Computed values

HfZrSiGe (space group Pmn21), (100) surface, 5.7 Å film | DFT-PBEsol | computed band gap E_g 0.00 eV
GaN | HSE06@PBE | computed band gap E_g 2.90 eV [measured: band gap = 3.3 eV (298 K)]
wurtzite CdTe (space group P63mc), (10-10)-oriented surface, 4.0-Å-thick slab | HSE06@PBE | computed band gap E_g 2.47 eV [measured: CdTe (wurtzite, P63mc): band gap = 1.53 eV (nanostructure, micro-photoluminescence)]
Ag3Ni (space group P4/mmm), (110)-oriented surface, 8.0-Å-thick slab | DFT-PBEsol | computed band gap E_g 0.00 eV
InBP2 (space group P3m1), (11-20)-oriented surface, 7.3-Å-thick slab | DFT-PBEsol | computed band gap E_g 0.57 eV
hexagonal diamond Si (space group P63/mmc) | DFT-HSE06 | computed band gap E_g 1.03 eV [measured: band gap = 1.2 eV (4-layer polytype, optical transmission)]
ordered Al0.5Ga1.5O3 (space group Cm) | HSE06@PBE | computed band gap E_g 4.48 eV [measured: Al0.5Ga1.5O3 (alloy, monoclinic beta, C2/m): band gap = 5.15 eV (film, XPS energy loss onset)]
rutile WO2 (space group P42/mnm), (110)-oriented surface, 7.0-Å-thick slab | DFT-PBE | computed band gap E_g 0.00 eV